{"compound": "monoclinic CrPd₄Au", "space_group": "C2/m", "method": "r2SCAN + SOC", "orbital moments (spins along [0.23 0 1], Cr) [μB]": 0.010, "orbital moments (spins along b, Cr) [μB]": 0.017}
{"compound": "orthorhombic V₂Ru₃Ge", "space_group": "Cmmm", "method": "r2SCAN + SOC", "magnetic anisotropy constant [MJ/m³]": 0.070, "magnetic anisotropy energy [meV per magnetic atom]": 0.017}
{"compound": "orthorhombic VRh₅Pt₆", "space_group": "Immm", "method": "r2SCAN + SOC", "orbital moments (spins along a, V) [μB]": 0.028, "orbital moments (spins along b, V) [μB]": 0.002}
{"compound": "AuCr3O8", "space_group": "C2/m", "system": "197Au Mössbauer spectrum", "method": "DFT-r2SCAN", "quadrupole splitting (Au) [mm/s]": -3.27, "field gradient Vzz (Au) [×10²¹ V/m²]": -30.5, "field gradient's asymmetry (Au)": 0.29}
{"compound": "Rb4PtP2", "space_group": "R-3m", "method": "r2SCAN+rVV10 shifted to the HSE06 gap", "direct absorption at 589 nm [per μm]": 28}
{"compound": "tetragonal V₅Cr₃", "space_group": "P4/mmm", "method": "DFT-r2SCAN", "elastic constant (C44) [GPa]": 45.3, "elastic constant (C66) [GPa]": 35.7}
{"compound": "amorphous Al0.8Ti0.2O1.6 on 4H-SiC", "method": "DFT-r2SCAN", "remark": "a learned potential made the glass", "insulator density [g/cm³]": 3.134, "insulator's optical permittivity": 3.111}
{"compound": "trigonal CdZnTe₂", "space_group": "P3m1", "system": "gadolinium dopant on a cadmium site, in the growth that favours it most", "method": "r2SCAN+rVV10 with HSE06 band edges", "formation energy with Fermi level in mid gap [eV]": 1.27}
{"compound": "monoclinic Li₄AlCr₃O₈", "space_group": "P2/m", "method": "DFT-r2SCAN", "Neel temperature [K]": 99, "slowest magnon speed [km/s]": 1.9}
{"compound": "tetragonal MgIrGe", "space_group": "P4/nmm", "method": "DFT-r2SCAN", "field gradient Vzz (Ir) [×10²¹ V/m²]": 5.65, "field gradient's asymmetry (Ir)": 0.00}
{"compound": "1L-PbI₂/1L-MoTe₂", "method": "r2SCAN+rVV10 with HSE06 band edges", "electron barrier from the lower sheet into the upper [eV]": -0.613}
{"compound": "Pd4CuAu", "space_group": "P4/mmm", "system": "197Au Mössbauer spectrum", "method": "DFT-r2SCAN", "quadrupole splitting (Au) [mm/s]": 0.13, "field gradient Vzz (Au) [×10²¹ V/m²]": 1.25, "field gradient's asymmetry (Au)": 0.00}
{"compound": "In₀.₀₆₂₅Al₀.₃₁₂₅Ga₀.₆₂₅N/GaN heterojunction on GaN(101̄0)", "method": "HSE06 + SOC", "remark": "this method failed a lab check: barrier for holes", "hole barrier from the first layer into the second [eV]": -0.178}
{"compound": "rhombohedral ZrV₂Fe₉", "space_group": "R3̄m", "method": "r2SCAN + SOC", "orbital moments (spins along c, Zr) [μB]": -0.020, "orbital moments (spins along a, Zr) [μB]": -0.012}
{"compound": "trigonal BaPtIO₆", "space_group": "P312", "method": "DFT-r2SCAN", "distance to the next valence band of its spin [eV]": 1.32}
{"compound": "orthorhombic silver(I) tungstate", "space_group": "Pnn2", "system": "on the r2SCAN structure", "method": "evGW0", "computed band gap [eV]": 3.52, "observed": "optical gap = 3.22 eV (at an unstated temperature, on a commercial sample)"}
{"compound": "stannite copper cadmium germanium selenide", "system": "germanium-on-copper antisite", "method": "DFT-HSE06", "remark": "further charges may be stable", "transition level above valence band (+2/+1) [eV]": 0.04, "transition level below conduction band (+2/+1) [eV]": 0.80, "transition level above valence band (+1/0) [eV]": 0.85, "transition level below conduction band (+1/0) [eV]": 0.00}
{"compound": "LiY2OsO6", "space_group": "P21/c", "system": "189Os Mössbauer spectrum", "method": "DFT-r2SCAN", "quadrupole coupling (Os) [mm/s]": 2.37, "field gradient Vzz (Os) [×10²¹ V/m²]": 3.33}
{"compound": "tetragonal ZrIrPt₂", "space_group": "P4/mmm", "method": "DFT-r2SCAN", "field gradient Vzz (Ir) [×10²¹ V/m²]": -5.57, "field gradient's asymmetry (Ir)": 0.00}
{"compound": "orthorhombic ZrTi₂Cu", "space_group": "Immm", "method": "DFT-r2SCAN", "magnetisation [T]": 0.29, "spin polarisation at Fermi level [%]": 3}
{"compound": "hexagonal Sc₆CrTe₂", "space_group": "P6̄2m", "method": "DFT-r2SCAN", "Neel temperature [K]": 293, "mean field temperature [K]": 377, "Curie Weiss temperature [K]": -129, "magnon bandwidth [meV]": 98, "fastest magnon speed [km/s]": 37, "slowest magnon speed [km/s]": 30}
{"compound": "Zr4InN", "space_group": "P2/m", "method": "DFT-r2SCAN", "lowest plasmon [eV]": 14.74}
{"compound": "Sr2AlRhO6", "space_group": "Fm-3m", "method": "DFT-r2SCAN", "remark": "With all its spins parallel, the crystal lies 13 meV per spin above this order in r2SCAN, which is far more than in the model. So its spins don't follow the model, and none of these values can be relied on", "Curie Weiss temperature [K]": 54}
{"compound": "a-Al₀.₇Sr₀.₃O₁.₃₅ on top of 4H-SiC", "method": "DFT-r2SCAN", "remark": "a learned potential made the glass", "insulator density [g/cm³]": 3.333, "insulator's optical permittivity": 2.696}
{"compound": "monoclinic BaGa₂SiO₆", "space_group": "C2/c", "system": "at 300 K", "method": "DFT-r2SCAN", "median speed (heat carriers along the best direction) [km/s]": 2.1, "median lifetime (heat carriers along the best direction) [ps]": 1.3}
{"compound": "orthorhombic Ba₂ZnHfS₅", "space_group": "Cmc2₁", "system": "holes", "method": "r2SCAN + SOC", "remark": "The undoped crystal's own electrons and holes change the coefficient by 10 μV/K or more up to 10¹⁸ per cm³ at 900 K, and the second set's often at heavier doping and lower temperature too. Those values hang on the gap, and on giving electrons and holes the same relaxation time. r2SCAN usually makes a gap too narrow. HSE06 gives these bands a gap of 1.90 eV", "highest power factor over relaxation time (600 K) [×10¹⁰ W/(m K² s)]": 15}
{"compound": "monoclinic Bi₂Ge₃S₆", "space_group": "C2/m", "system": "holes", "method": "r2SCAN + SOC", "remark": "The undoped crystal's own electrons and holes change the coefficient by 10 μV/K or more up to 10¹⁸ per cm³ at 300 K, up to 10¹⁹ at 600 K and up to 10²⁰ at 900 K, and the second set's often at heavier doping and lower temperature too. Those values, of which some even have their sign reversed, hang on the gap, and on giving electrons and holes the same relaxation time. r2SCAN usually makes a gap too narrow. HSE06 gives these bands a gap of 0.38 eV", "Seebeck coefficient at 300 K (doping 1e+21 per cm³) [μV/K]": 19}
{"compound": "monoclinic AgAuSbTe₃", "space_group": "P2₁/m", "method": "r2SCAN+rVV10", "field gradient Vzz (Au) [×10²¹ V/m²]": -25.1, "field gradient's asymmetry (Au)": 0.90, "quadrupole coupling size (Au) [MHz]": 332, "highest NQR line (Au) [MHz]": 187}
{"compound": "LaYIrGe2", "space_group": "C2/m", "system": "193Ir Mössbauer spectrum", "method": "DFT-r2SCAN", "quadrupole splitting (Ir) [mm/s]": 6.15, "field gradient Vzz (Ir) [×10²¹ V/m²]": 39.9, "field gradient's asymmetry (Ir)": 0.08}
{"compound": "hexagonal Zr₃Ir₂Zn₃", "space_group": "P6̄2m", "method": "DFT-r2SCAN", "quadrupole coupling size (Ir) [MHz]": 537, "highest NQR line (Ir) [MHz]": 268}
{"compound": "orthorhombic In₅Bi", "space_group": "Cmmm", "method": "DFT-r2SCAN", "energy above hull [meV/atom]": 72}
{"compound": "tetragonal CuHg₂GaTe₄", "space_group": "I4̄2m", "method": "HSE06 + SOC", "undoped carriers of each sign (300 K) [per cm³]": 8.1e+14, "undoped carriers of each sign (600 K) [per cm³]": 1.1e+17, "undoped carriers of each sign (900 K) [per cm³]": 8.2e+17}